Simulation summary

crystal & symmetry & system & method & result & experiment \\
\hline
LaTiO₃ (lanthanum titanium trioxide) & R3̄c & - & r2SCAN+U & maximum atomic magnetic moment μ_max 0.63 Bohr magnetons; net magnetization 0.00 T; min(E_non-FM) − EFM -11 meV per magnetic atom & LaTiO3 (orthorhombically distorted perovskite, Pnma): ordered moment = 0.46 μB (for Ti, neutron scattering); LaTiO3 (phase not stated): saturation moment per atom = 0.0014 μB (4.2 K, weak ferromagnet) \\
H3 I1 Mn2 O3 & P2₁/m & - & r2SCAN+rVV10 & cell volume per atom 14 Å³/atom & - \\
B1 Li1 O4 Si1 & I4̄ & - & HSE06 hybrid DFT & calculated band gap 8.6 eV & - \\
LiOsO₃ (lithium osmate) & R3̄c & - & r2SCAN meta-GGA & D_calc 8.25 g/cm3; energy above the convex hull of competing phases 7 meV/atom; cohesive energy (E_coh) 5.15 eV per atom & - \\
ordered K₀.₅Na₀.₅InPo₂ & P4/mcc & - & r2SCAN+rVV10 & bulk modulus B 22 GPa & - \\
MnCuZn & P-3m1 & - & r2SCAN meta-GGA & maximum atomic magnetic moment μ_max 3.81 Bohr magnetons; net magnetization 1.14 T; unsigned degree of spin polarisation at EF 25 %; min(E_non-FM) − EFM 8.5 meV per magnetic atom & - \\
CoB & Pnma & compare: elements & RPBE & GGA-RPBE atomic volume 7.89 Å³/atom; E_form (GGA-RPBE) -0.363 eV per atom & volume = 7.86 Å³/atom (diffraction) \\
Fe1 I6 Li1 Ru1 & P312 & - & r2SCAN meta-GGA & maximum atomic magnetic moment μ_max 3.80 Bohr magnetons; net magnetization 0.00 T & - \\
Cs12 Fe2 Mo4 O21 & P1 & - & r2SCAN+U & cell volume per atom 26 Å³/atom & - \\
Al1 Rb1 S2 & C2 & - & r2SCAN+rVV10 & formation energy -1.5 eV per atom & - \\
Bi1 Li1 Ni2 O6 & R3 & - & r2SCAN meta-GGA & net magnetization 0.0 μB/atom & - \\
Fe3V3O10 & P-1 & - & r2SCAN+U & maximum atomic magnetic moment μ_max 3.98 Bohr magnetons; net magnetization 0.78 T & - \\